Simulation summary

orthorhombic tridymite (SiO2) (C2221) by HSE06@PBE → calculated band gap 7.34 eV; vs experiment: SiO2 (phase not stated): band gap 9.0 eV (indirect)
Sn3SSe5 (R3) by HSE06@PBE → calculated band gap 1.09 eV; vs experiment: Sn3SSe5 (alloy, P-3m1): optical gap 1.41 eV (300 K, piezoreflectance)
Ti2N2O (Cc) by r2SCAN → calculated band gap 1.71 eV
TaNi2, thin (110)-oriented layer, about 11 Å thick, with Ti for the outermost Ni by r2SCAN → calculated band gap 0.00 eV
TiNb2Al9 (C2/m) by LDA → calculated band gap 0.00 eV
SiC (P63/mmc) by PBE → calculated band gap 0.00 eV; vs experiment: SiC (phase not stated): band gap 3.0 eV (indirect)
(11-20) GaAlBAs3 surface (P3m1), 5.8 Å film by revPBE → calculated band gap 0.39 eV
(010) Cd2HgSTe2 surface (Imm2), 4.5 Å film by r2SCAN → calculated band gap 1.76 eV
Ga6TeSe5 (Cm), 2D sheet, 2 layers by HSE06@PBE → calculated band gap 2.12 eV
cubic GeTe (Fm-3m) by PBEsol (remark: doubtful: the gap is so narrow that the bands may be crossed or inverted) → calculated band gap 0.09 eV; vs experiment: GeTe (amorphous): optical gap 0.7 eV (298 K, Tauc extrapolation, optical absorption)
α-SnO by LDA → calculated band gap 0.19 eV; vs experiment: band gap 0.7 eV
MgCdHgZnTe4 (I-4) by PBEsol → calculated band gap 0.82 eV
ordered W0.5Mo0.5Te2 (C2/m) by PBE → calculated band gap 0.79 eV
(10-10) NiAs-type CrSb surface (P63/mmc), 7.0 Å film by r2SCAN → calculated band gap 0.00 eV; vs experiment: bulk CrSb (P63/mmc): band gap 0 eV (metallic, no gap)
Te, thin (0001)-oriented layer, about 12 Å thick, with Se for the outermost Te by HSE03 → calculated band gap 0.00 eV
ZnCdTi2O6 (R3) by PBEsol → calculated band gap 3.07 eV